Calculated properties

## rhombohedral ordered In₀.₅GaAl₀.₅O₃ [R3], (0001) in-plane biaxial strain of +2.4%, no out-of-plane cell relaxation
DFT (PBEsol) results
m_e*: 0.22 m₀

## TmDy2Ni4Si4 [Immm]
DFT (PBE) results
ΔH_f: -0.78 eV/atom

## tetragonal ordered Sr₀.₅Ca₀.₅Zr₀.₅Ti₀.₅O₃ [P4/n], uniaxial ε_[110] = +2.4%, ε_⊥ = 0
PET-OMat-S (machine-learned potential) results
energy relative to the unstrained structure: 5.917 meV per atom
uniaxial stress (tension positive): 5.979 GPa

## LuPd2 [I4/mmm], on the lattice of LuAg2
DFT-LDA results
electronic density of states near the Fermi level (within about 0.2 eV): 0.605 states/eV per atom

## 2H-tungsten diselenide, -3% biaxial strain parallel to (0001)
MACE-MPA-0+D3(BJ) (machine-learned potential) results
energy relative to the unstrained structure: 27.22 meV per atom
average in-plane stress (tensile positive): -7.418 GPa

## monoclinic BiMnS₃ [C2/m], +1.5% biaxial strain parallel to (010)
DFT-LDA results
calculated energy band gap: 0.35 eV

## trigonal zinc silicon nitride [P3m1]
DFT (PBE) results
remark: without LO-TO splitting
highest-frequency Γ mode without LO–TO splitting: 985 1/cm

## rhombohedral ordered In₀.₅Ga₀.₅AlO₃ [R3], (0001) in-plane biaxial strain of +1%, no out-of-plane cell relaxation
DFT (PBE) results
mean distance to the closest neighbouring atom: 1.940 angstrom
min. Al–1NN distance: 1.901 angstrom
largest Al–ligand distance in the first coordination shell: 2.029 angstrom

## tetragonal Ba₃Zr₂SnO₉ [P4/mmm], under an applied pressure of 3 GPa
SCAN results
V/N: 14.3 Å3/atom

## beta-silicon carbide
r2SCAN meta-GGA results
remark: without LO-TO splitting
highest-frequency Γ mode without LO–TO splitting: 798 1/cm
expt.: highest zone-centre phonon = 797.5 cm⁻¹ (3C (zinc blende), 292 K, FTIR reflectance)

## monoclinic Cs₃Bi₂ [C2/c], +0.5% uniaxial deformation along [100]
MACE-MPA-0 (machine-learned potential) results
energy relative to the unstrained structure: 0.054 meV per atom
uniaxial stress (tension positive): 0.063 GPa

## spinel CdIn2O4 [Fd-3m], +2.25% biaxial strain in the (110) plane
PET-OMat-S (machine-learned potential) results
energy relative to the unstrained structure: 9.088 meV per atom
average in-plane stress (tensile positive): 4.441 GPa